Q: What does r2SCAN+rVV10 give for GaGeLiSe4 (I-4)?
A: The crystallographic density D_x is 4.45 g/cc and the cohesive energy (E_coh) is 3.51 eV per atom.

Task: estimate the r²SCAN result for GeNi3Sn (Pmma).
Answer: average volume per atom 13.7 A^3/atom

Task: estimate the HSE result for Ag2BiBr2F3 (C2/m).
Answer: average volume per atom 25.4 A^3/atom

Q: What does r²SCAN give for calcium pyroarsenate (P21/c)?
A: The formation enthalpy is -2.23 eV per atom.

Q: What does r2SCAN+rVV10 give for NbTe2Zr2 (I4/mmm) (without spin polarization)?
A: The average volume per atom is 24.6 A^3/atom.

Task: estimate the PBE0 result for MgAlBO4 (P21/m).
Answer: magnetic moment per atom 0.00 μB/atom

Task: estimate the the study of a defect (r2SCAN+rVV10, against HSE06's band edges, with one trapped carrier's self-interaction removed) result for a Li monovacancy (V_Li) in As3LiO8 (C2/c).
Answer: ΔE_f of the defect at midgap under optimal growth conditions for its formation 1.82 eV

Task: estimate the r²SCAN result for AlBaO4Sm (P212121).
Answer: crystallographic density D_x 6.39 g/cc and E_compound − E_competing phases 13 meV/atom

Q: What does r²SCAN give for BaHf6N9 (R-3)?
A: The rigidity modulus is 56 GPa and the Young modulus is 144 GPa.

Q: What does r²SCAN give for the (01-11) surface of ScAlN2 (P3m1) (remark: may be polar)?
A: The surface energy γ is 2.37 J m-2.

Task: estimate the HSE result for lithium iridate (P21/m).
Answer: computed bandgap energy 1.54 eV
Measurements on Li2IrO3 (C2/m) find a band gap of 0.34 eV (optical conductivity onset).

Q: What does r2SCAN+U ΔSCF give for GdLuO5Si (P21/c)?
A: The Ce³⁺ Stokes shift is 0.70 eV.

Q: What does r²SCAN give for the (111) surface of Ti2Ru4SnSi (P4/mmm)?
A: The surface energy γ is 2.56 J m-2.

Task: estimate the r²SCAN result for a He interstitial defect (He_i) in La2S10ScZr4 (C2/m).
Answer: E_b of one added He atom -0.68 eV, change in cell volume induced by one extra helium atom 6.5 Å^3 and net spin moment change of the simulation cell after inserting one helium atom 0.91 Bohr magnetons

Q: What does GGA-PBEsol give for AgAlBiCaY4 (Fmmm)?
A: The crystallographic density D_x is 5.74 g/cc, the E_compound − E_competing phases is 27 meV/atom and the density of states at the Fermi energy is 0.74 per eV per atom.

Q: What does r²SCAN give for Al4C5Ta2 (R-3m)?
A: The bulk elastic modulus is 223 GPa.